## monoclinic SbB5As4O20 (C2, no. 5)
r²SCAN+rVV10 results
ρ: 3.82 g cm⁻³
decomposition energy (negative if stable): 79 meV/atom
cohesive energy of the solid: 5.26 eV per atom

## rhombohedral Pb2MgWO6 (lead magnesium tungstate) (R3, no. 146)
DFT-HSE06 results
cell volume per atom: 13 Å³/atom
measured: Pb2MgWO6 (Pnma): volume = 12.90 Å³/atom (diffraction)

## monoclinic VMg2N3 (Cc, no. 9)
DFT-PBEsol results
E_form: -1.0 eV per atom

## rhombohedral GaAcF6 (R-3, no. 148)
r²SCAN+rVV10 results
net magnetization: 0.0 μB/atom

## tetragonal Cd3PdLi4 (I4/mmm, no. 139)
DFT-r2SCAN results
E_form: -0.3 eV per atom

## monoclinic CdPbOCl2 (P21/c, no. 14)
DFT-r2SCAN results
ρ: 5.88 g cm⁻³
decomposition energy (negative if stable): 1 meV/atom
cohesive energy of the solid: 3.25 eV per atom

## trigonal HfLi2N2 (P-3m1, no. 164)
DFT-r2SCAN results
ρ: 7.41 g cm⁻³
decomposition energy (negative if stable): -111 meV/atom
cohesive energy of the solid: 5.18 eV per atom

## β-V2O5 (P21/m)
r²SCAN+rVV10 results
E_form: -2.4 eV per atom
measured: V2O5 (orthorhombic, Pmmn): formation enthalpy = -1551 kJ/mol (298 K)

## cubic Ca3AsCl3 (Pm-3m, no. 221)
rev-vdW-DF2 results
E_form: -2.2 eV per atom

## trigonal HfTeSe (P3m1, no. 156), temperature: 300
Boltzmann equation in PET-MAD (on a structure that the potential relaxed and DFT didn't) results
cutoff MFP giving half of the total lattice thermal conductivity at 300 K by the BTE with a machine-learned force field: 43.7 nm

## Rb2HfF6 (P-3m1)
DFT-r2SCAN results
cell volume per atom: 17 Å³/atom
measured: volume = 17.43 Å³/atom (diffraction)

## KAcSn2O6 (Cm)
DFT-HSE06 results
theoretical E_g^dir: 3.14 eV

## tetragonal GaInZnS4 (I-4, no. 82)
DFT-HSE06 results
net magnetization: 0.0 μB/atom

## monoclinic MgCl2·2H2O (C2/m, no. 12)
r²SCAN+rVV10 results
net magnetization: 0.0 μB/atom

## orthorhombic TiPO3N (Ama2, no. 40)
the Bethe-Salpeter equation (on r²SCAN's bands) results
lowest singlet exciton binding energy from the Bethe–Salpeter equation: 0.687 eV
energy offset ΔE of the lowest optically bright exciton from the lowest singlet state: 392 meV
total oscillator strength f_tot of the first bright exciton: 0.99 per nm³
energy of the lowest singlet exciton relative to the lowest triplet: 87.9 meV

## monoclinic PdBeLiBr5 (C2/m, no. 12)
r²SCAN+rVV10 results
cell volume per atom: 25 Å³/atom

## monoclinic YCBr (C2/m, no. 12), wavelength: 633, thickness: 10
PBE, for the best-conducting or the mean polarisation results
lowest plasmon excitation energy (polarization-averaged or polarized along the best-conducting direction): 2.36 eV

## monoclinic PbGe2Se2S (Cc, no. 9)
r²SCAN+rVV10 results
net magnetization: 0.0 μB/atom

## triclinic Al2Be2S5 (P1, no. 1)
DFT-HSE06 results
theoretical bandgap energy: 4.0 eV

## Li2MoO4 (Fd-3m)
r²SCAN, of the electrons alone, at long wavelengths results
RI: 1.820
birefringence magnitude: 0.000

## orthorhombic NbSCl (Pmmn, no. 59)
r²SCAN+rVV10, harmonic results
min. optical phonon freq. at Γ (DFT-r2SCAN, neg. if imag.): -88 cm^-1
r2SCAN maximum zone-center phonon frequency without the nonanalytic correction: 404 cm^-1
lowest cell-doubling phonon frequency (r2SCAN, negative if imaginary): -115 cm^-1
r2SCAN+vdW most imaginary phonon frequency (negative, or 0 if there are no imaginary modes): -115 cm^-1
maximum phonon frequency (r2SCAN): 405 cm^-1

## TiAl4C4 (R-3m)
DFT-r2SCAN results
E_form: -0.2 eV per atom

## LiMnSe2 (P-3m1)
DFT-r2SCAN results
E_form: -1.0 eV per atom

## rhombohedral rubidium germanium iodide (R3m, no. 160)
r²SCAN+rVV10 results
max. k_t²: 29.3 %
maximum longitudinal piezoelectric strain coefficient: 84.6 pC/N
largest e_33 over all crystal orientations: 1.22 C/m²
largest g_33 over all crystal orientations: 266.3 mV m/N
hydrostatic piezoelectric strain constant: 66.5 pC/N
highest piezoelectric charge constant in shear: 79.3 pC/N